We ran AM05 on InGaNAs in Pmn2$_{1}$ and found that its cell volume per atom is 18.7 Å3/atom.

When delafossite AgInO2 in R-3m (-1% uniaxial strain along [11-20]) is calculated with hybrid DFT (HSE06), the cell volume per atom is 14.7 Å3/atom. Measurements on unstrained AgInO2 (R-3m) find a volume of 14.63 Å³/atom (diffraction).

We ran DFT (r2SCAN) on intermetallic MoCu$_{3}$ in Pm$\bar{3}$m (remark: not the ground state) and found that its cell volume per atom is 13.0 Å3/atom.

When MnP-type NiSi in Pnma ((001) biaxial strain, ε = +1.5%) is calculated with PET-OMat-S (machine-learned potential), the cell volume per atom is 12.3 Å3/atom. When unstrained NiSi (Pnma) is measured, the volume is 12.15 Å³/atom (diffraction).

When intermetallic Hf$_{2}$InAl in I$\bar{4}$m2 is calculated with rev-vdW-DF2, the cell volume per atom is 20.6 Å3/atom.

When Ga$_{2}$AlBP$_{4}$ in P$\bar{4}$2m is calculated with GFN1-xTB (tight binding), the cell volume per atom is 19.5 Å3/atom.

When Cs$_{2}$MgPbSe$_{2}$S$_{2}$ in C2 is calculated with hybrid DFT (HSE06), the cell volume per atom is 32.9 Å3/atom.

We ran PET-OMAD-S (machine-learned potential) on LaYSe$_{2}$ (lanthanum yttrium selenide) in P4/mmm and found that its cell volume per atom is 25.2 Å3/atom.

We ran MS0 on intermetallic Nb$_{2}$ReZn in P4/mmm and found that its cell volume per atom is 15.9 Å3/atom.

We ran rev-vdW-DF2 on BaCO$_{3}$ in R3m ((0001) biaxial strain, ε = -0.5%) and found that its cell volume per atom is 14.6 Å3/atom. In the lab, unstrained BaCO3 (Pnma) shows a volume of 15.23 Å³/atom (298 K, diffraction).

When PbRuTeO$_{6}$ in P312 (at a pressure of 10 GPa) is calculated with DFT (PBEsol), the cell volume per atom is 12.7 Å3/atom.

We ran r²SCAN+D4 on InGaS$_{2}$ (indium gallium sulfide) in Pmn2$_{1}$ (uniaxially strained by -2.4% along [010]) and found that its cell volume per atom is 22.2 Å3/atom.

We ran r²SCAN+SOC on intermetallic Mg$_{2}$Li in C2/c and found that its cell volume per atom is 21.4 Å3/atom.

When MgZn$_{3}$Se$_{2}$Te$_{2}$ in P3m1 (at a pressure of 8 GPa) is calculated with hybrid DFT (HSE06), the cell volume per atom is 23.9 Å3/atom.

When TiZrB2 in Amm2 is calculated with DFT (r2SCAN), the cell volume per atom is 12.1 Å3/atom.

We ran DFT (PBEsol) on Ga$_{2}$BAs$_{2}$Sb in Imm2 and found that its cell volume per atom is 20.9 Å3/atom.

We ran hybrid DFT (HSE06) on intermetallic Cu$_{2}$AgAu in P2/m and found that its cell volume per atom is 15.1 Å3/atom.

When SbAsP6 in R3 is calculated with SevenNet-0 (machine-learned potential) (remark: doubtful: it relaxed to a cell whose proportions differ from the given one's by over 8%), the cell volume per atom is 23.6 Å3/atom.

When Sr$_{2}$Zn$_{3}$Ge (strontium zinc germanide) in R$\bar{3}$m is calculated with optB88-vdW, the cell volume per atom is 22.1 Å3/atom.

We ran DFT (PBEsol) on CoGe$_{2}$ (cobalt germanide) in Pnnm and found that its cell volume per atom is 14.8 Å3/atom.

When Ba$_{4}$SeTe$_{3}$ in Pmmm (at a pressure of 6 GPa) is calculated with r²SCAN+D4, the cell volume per atom is 36.5 Å3/atom.

We ran r²SCANh on AcScTeO6 in P312 and found that its cell volume per atom is 14.7 Å3/atom.

We ran DFT (r2SCAN) on SnGeSi$_{2}$O$_{8}$ in Cmmm and found that its cell volume per atom is 9.2 Å3/atom.

We ran DFT (r2SCAN) on Mo2InGaO6 in Pm and found that its cell volume per atom is 12.9 Å3/atom.

We ran vdW-DF2 on intermetallic CuNi$_{2}$Sn in P4/mmm and found that its cell volume per atom is 14.7 Å3/atom. As measured, CuNi2Sn (Fm-3m) has a volume of 13.05 Å³/atom (diffraction).

When Li$_{2}$Tl$_{2}$SSe$_{3}$ in C2 is calculated with DFT (PBEsol), the cell volume per atom is 25.8 Å3/atom.

When Mn$_{2}$As$_{5}$P$_{3}$ in P1 is calculated with BLYP+U, the cell volume per atom is 19.1 Å3/atom.

When Cs$_{2}$HfBrI$_{5}$ in I4mm is calculated with PET-MAD-S 1.6 (machine-learned potential), the cell volume per atom is 43.5 Å3/atom.

When MgSnSeO6 in P312 is calculated with PBEsol+D3(BJ), the cell volume per atom is 11.2 Å3/atom.

When Pd$_{4}$Ge (palladium germanide) in P2/m is calculated with BEEF-vdW, the cell volume per atom is 16.7 Å3/atom.

We ran r²SCAN+rVV10+SOC on Ti4CN3 in I4/mmm and found that its cell volume per atom is 9.6 Å3/atom.

We ran WC on RbBrF$_{6}$ in R$\bar{3}$m ((10$\bar{1}$0) biaxial strain, ε = -1.5%) and found that its cell volume per atom is 16.5 Å3/atom.